We ran r²SCAN on Zn5Se4Te in R3m and found that its volume is 24 Å³ per atom.
We ran optPBE-vdW on ZnCd3Te4 in R3m and found that its volume is 35 Å³ per atom.
When Sn2BeMgP2As2 in P1 is calculated with SG4, the volume is 23 Å³ per atom.
We ran r²SCAN on CdZn4Te5 in Imm2 and found that its volume is 30 Å³ per atom.
When AuAgPd2Sc2 in Amm2 is calculated with PBEsol, the volume is 17 Å³ per atom.
When MgZnHf4In6 in C2/m is calculated with optPBE-vdW, the volume is 21 Å³ per atom.
When SnBe2SiP4 in I-4 (biaxial ε∥ = +1%, (001) plane) is calculated with MACE-MPA-0 (machine-learned potential), the volume is 19 Å³ per atom.
When In2K3I5 in C2/m is calculated with HSE06, the volume is 45 Å³ per atom.
We ran PBEsol+D3(BJ)-ATM on Al2Se5 in I4/m (biaxial ε∥ = -1%, (001) plane) and found that its volume is 22 Å³ per atom.
When La3PS2 in C2/m is calculated with r²SCAN, the volume is 26 Å³ per atom.
We ran r²SCAN on 2-manganese tetraphosphide (biaxial ε∥ = +2%, (010) plane) and found that its volume is 15 Å³ per atom. Experiment gives unstrained MnP4 (P-1) a volume of 14.61 Å³/atom (diffraction).
When ZnNaK2F6 in Fm-3m is calculated with WC, the volume is 14 Å³ per atom.